Calculated properties

Formula & Space group & Case & Functional & Result & experimental value \\
\hline
cobalt(IV) oxide & - & free-standing 2D crystal, bilayer, parallel stacking, O over O & LDA+U & electron affinity 7.68 eV & - \\
Sc2ZrAs2SeS & Pmmm & 1 + 1 superlattice & PBEsol & mean interatomic distance between selenium and its 4 nearest neighbouring atoms 2.665 Å & - \\
InGaSSe & - & sheet & PBE+D3(BJ) & formation energy per atom -0.50 eV per atom & - \\
As$_{2}$OSr$_{4}$ & I4/mmm, tetragonal & - & r2SCAN & volume 27.6 Å³ per atom & - \\
chalcopyrite AgAlSe2 & I-42d & - & PBE & volume 25.3 Å³ per atom & volume = 23.83 Å³/atom (diffraction) \\
B$_{2}$CHf$_{2}$Zr & P3m1, trigonal & - & PBEsol & formation energy per atom -0.62 eV per atom & - \\
V3Ni & Pm-3n & - & PBEsol & formation energy per atom -0.17 eV per atom & - \\
AuPt & P4/mmm, tetragonal & periodic 3/3 multilayer & PBE & c-axis resistivity–mean free path product 12.04 10⁻¹⁶ Ω m² & - \\